{"compound": "MnGe", "space_group": "P213", "method": "r²SCAN", "calculated energy gap [eV]": 0.00, "experimental value": "band gap = 0 eV (a metal, no gap)"}
{"compound": "tetragonal LiAlGeS₄", "space_group": "I4̄", "method": "r2SCAN+rVV10", "calculated energy gap [eV]": 3.00}
{"compound": "pyrite-type zinc diselenide", "system": "start: HSE06", "method": "G0W0@HSE06 with spin-orbit coupling", "calculated energy gap [eV]": 1.92}
{"compound": "monoclinic ZnTeO₄", "space_group": "P2/c", "method": "r²SCAN", "calculated energy gap [eV]": 1.53}
{"compound": "monoclinic Bi₃AsTe₂", "space_group": "C2/c", "method": "r2SCAN+rVV10", "calculated energy gap [eV]": 0.00}
{"compound": "monoclinic Y₄Se₃S₂", "space_group": "C2/m", "method": "r²SCAN", "calculated energy gap [eV]": 0.00}
{"compound": "tetragonal Ag₈Cu₈Zn₈Sn₇OsSe₃₂", "space_group": "I4̄", "method": "HSE", "calculated energy gap [eV]": 0.80}
{"compound": "2H-gallium(II) sulfide", "method": "HSE", "calculated energy gap [eV]": 2.33, "experimental value": "band gap = 2.53 eV (beta polytype, hexagonal, 300 K, photomodulated reflectance)"}
{"compound": "tetragonal RbTl₂In₂", "space_group": "I4/mmm", "method": "r2SCAN+rVV10", "calculated energy gap [eV]": 0.00}
{"compound": "trigonal Al₂SiTe", "space_group": "P3̄m1", "method": "HSE", "calculated energy gap [eV]": 0.47}
{"compound": "monoclinic MgHg₂Te₃", "space_group": "Cc", "method": "r2SCANh", "calculated energy gap [eV]": 1.11}
{"compound": "Lu2Zr2O7", "space_group": "C2/m", "method": "r²SCAN", "calculated energy gap [eV]": 4.64}
{"compound": "tetragonal NdZnSbO", "space_group": "P4/nmm", "method": "HSE", "remark": "4f levels left out", "calculated energy gap [eV]": 0.85}
{"compound": "cubic ScCo₃C", "space_group": "Pm3̄m", "method": "r²SCAN", "calculated energy gap [eV]": 0.00}
{"compound": "monoclinic barium bismuthate", "space_group": "C2/m", "method": "HSE", "calculated energy gap [eV]": 0.68}
{"compound": "orthorhombic CuRuO₄", "space_group": "Pnc2", "method": "r2SCAN+rVV10", "calculated energy gap [eV]": 0.00}
{"compound": "cubic MgHg₃S₄", "space_group": "P4̄3m", "method": "an optimally tuned hybrid with spin-orbit coupling", "calculated energy gap [eV]": 1.58}
{"compound": "cubic Pd₃Ga", "space_group": "Pm3̄m", "method": "r²SCAN", "calculated energy gap [eV]": 0.00}
{"compound": "orthorhombic ZnInAsSe", "space_group": "Pmn2₁", "method": "HSE", "calculated energy gap [eV]": 1.00}
{"compound": "monoclinic Cd₈GeSi₈Sb₁₄O", "space_group": "C2", "system": "NM calculation", "method": "HSEsol", "calculated energy gap [eV]": 0.97}
{"compound": "tetragonal Mn₂CoB₂", "space_group": "P4/mbm", "method": "r²SCAN", "calculated energy gap [eV]": 0.00}
{"compound": "MgBeSi2P4", "space_group": "I-4", "method": "GW (G0W0@r2SCAN)", "calculated energy gap [eV]": 2.24}
{"compound": "orthorhombic LiAlTiO₄", "space_group": "Imma", "method": "HSE", "calculated energy gap [eV]": 4.34}
{"compound": "hexagonal Ti₄Ga₃C₆", "space_group": "P6₃/mmc", "method": "HSE", "calculated energy gap [eV]": 0.00}